At the MACE-MPA-0 (machine-learned potential) level, cubic ordered CuI₀.₂₅Cl₀.₇₅ in P4̄3m (remark: without LO-TO splitting) shows a highest phonon wavenumber at q = 0 (without LO–TO splitting) of 194 cm^-1.
At the GGA-PBE level, NbV3O8 in Cmmm shows a cell parameter a of 6.553 angstrom, a lattice parameter b of 6.589 angstrom, a unit cell dimension c of 5.839 angstrom, a crystallographic density Dx of 4.923 g/cc and an average nearest-neighbour interatomic distance of 1.952 angstrom.
According to GGA-PBE, orthorhombic K₆Cl₅Br in Cmmm (remark: doubtful) has a hole conductivity effective mass (directional harmonic mean) of 1.201 m₀.
According to GGA-PBE, tetragonal Ba₂SnTiO₆ in P4/mmm (-1.6% isotropic strain within the (001) plane) has a cell parameter a of 5.710 angstrom, a unit cell dimension c of 4.174 angstrom, a crystallographic density Dx of 6.554 g/cc, an average nearest-neighbour interatomic distance of 2.177 angstrom, a shortest Sn nearest-neighbour distance of 2.075 angstrom and a d_max from Sn to its first coordination shell of 2.087 angstrom.
At the revPBE level, cubic Ni₄N (tetranickel nitride) in Pm3̄m shows a net magnetization of 0.36 Bohr magnetons per atom.
At the LDA level, tetragonal BaPd₂PAs in P4/mmm (+3% biaxial strain parallel to (001), zero out-of-plane strain) (remark: doubtful) shows an average DOS within approximately ±0.2 eV of the Fermi level of 0.335 states/eV per atom.
At the PBE+D4 level, CdZnO2 in P3m1 (+4.5% biaxial strain in the (0001) plane) (remark: without LO-TO splitting) shows a highest phonon wavenumber at q = 0 (without LO–TO splitting) of 487 cm^-1.
At the GGA-PBEsol level, orthorhombic ordered Hf₀.₅Ti₀.₅Si₂ in F222 (pressure: 5 GPa) shows an average DOS within approximately ±0.2 eV of the Fermi level of 0.344 states/eV per atom.
At the MACE-MPA-0+D3(BJ) (machine-learned potential) level, orthorhombic BaSrZr₂O₆ in Amm2 shows an E_f of -3.45 eV/atom.
According to r²SCAN, TeMoO6 in P4mm (on the lattice of WMoO6) has a minimum optical phonon frequency ω_min at the Γ point (imaginary modes negative) of -121.1 cm^-1.
According to GGA-PBE, orthorhombic SiTeO₄ in Cmmm has an atomic volume of 11.2 Å^3/atom.
At the GGA-PBEsol level, CoPt3Si8 in Cmmm shows an average DOS within approximately ±0.4 eV of the Fermi level of 0.203 states/eV per atom.
At the GGA-PBEsol level, hexagonal HfMoN₂ in P6̄m2 (pressure: 3 GPa) shows an atomic volume of 10.6 Å^3/atom.
According to GGA-PBE, rhombohedral ordered In₀.₅Al₀.₅P in R3̄m has an average DOS within approximately ±0.2 eV of the Fermi level of 0.465 states/eV per atom and a mean Fermi velocity ⟨vF⟩ of 5.786 10⁵ m/s.
At the HSE03 level, trigonal Hf₃SnS₃Se₅ in P3m1 shows a calculated direct band gap of 1.473 eV.
Measurements on Cu2FeSnS4 (P-42m) find a volume of 19.84 Å³/atom (diffraction). At the WC level, orthorhombic Cu₂FeSnS₄ (CFTS) in Fmm2 shows an atomic volume of 19.5 Å^3/atom.
At the GGA-PBEsol level, CuAu-ordered In₀.₅Ga₀.₅P (uniaxial [110] strain of +0.75%) shows a mean ε_trans of -0.246 %.
At the AM05 level, monoclinic Nb₂W₃C₂N₃ in Pm shows an average DOS within approximately ±0.2 eV of the Fermi level of 0.181 states/eV per atom.
At the GGA-PBE level, orthorhombic MnFeCoNi₅ in Pmmm shows a net magnetization of 1.30 Bohr magnetons per atom.
At the r²SCAN level, L12 LuAl₃ (+1% isotropic strain within the (001) plane) shows an atomic volume of 18.4 Å^3/atom.
According to PET-OMat-S (machine-learned potential), trigonal Mg₂ZnO₃ in P3̄m1 (+1% isotropic strain within the (0001) plane) has an elastic strain energy of 2.092 meV atom⁻¹ and a mean in-plane stress σ∥ (positive = tensile) of 3.356 GPa.
According to GGA-PBEsol, orthorhombic CoNbO₄ in Cmmm (pressure: 5 GPa) has a d_max from Co to its first coordination shell of 1.888 angstrom and a relative volume variation of -1.896 %.
According to r²SCAN, rhombohedral ordered KCl₀.₇₅Br₀.₂₅ in R3̄m has a hole conductivity effective mass (directional harmonic mean) of 2.291 m₀, a G_VRH of 9.94 GPa, a Hill-averaged Young's modulus of 25.24 GPa, a C11 of 30.85 GPa and a C12 of 9.85 GPa.
At the LDA level, trigonal SnSi₃C₂Ge₂ in P3m1 (remark: doubtful: it includes the strain energy of another functional's geometry) shows an E_f of 0.18 eV/atom.
According to SevenNet-0 (machine-learned potential), tetragonal SrCa₆Pb in P4/mmm has a bulk modulus K of 18 GPa.
According to vdW-DF, tetragonal BaPdNiAs₂ in I4̄m2 has an atomic volume of 23.0 Å^3/atom.
According to PET-OMat-S (machine-learned potential), monoclinic Pt₃CoSi₄ in Pm has a minimum optical phonon frequency ω_min at the Γ point (imaginary modes negative) of 50.96 cm^-1.
According to PET-OMat-S+D3(BJ) (machine-learned potential), LiBi8InTe14 in P2/m (-4.5% uniaxial strain along [010]) has an elastic strain energy of 8.779 meV atom⁻¹ and a uniaxial stress (tension positive) of -1.980 GPa.
At the r²SCAN+rVV10 level, trigonal InB₂N₂Sb in P3m1 (pressure: 3 GPa) shows an average DOS within approximately ±0.2 eV of the Fermi level of 0.122 states/eV per atom.
In experiments on WSi2 (hexagonal, P6222), the band gap is 0.4 eV (film, from temperature dependence of resistivity, resistivity versus temperature). At the GGA-PBEsol level, hexagonal tungsten disilicide (-1.5% isotropic strain within the (0001) plane) (remark: doubtful: the gap is so narrow that the bands may be crossed or inverted) shows a calculated VBM–CBM gap of 0.10 eV.
At the r²SCAN+D4 level, a freestanding sheet of ordered In₀.₅Ga₀.₅S (remark: doubtful) shows an electron affinity (EA) of 4.36 eV.
When SnO2 (P42/mnm) is measured, the highest zone-centre phonon is 776 cm⁻¹ (rutile, single crystal, B2g, Raman). At the GGA-PBE level, cassiterite (tin dioxide) (remark: without LO-TO splitting) shows a highest phonon wavenumber at q = 0 (without LO–TO splitting) of 707 cm^-1.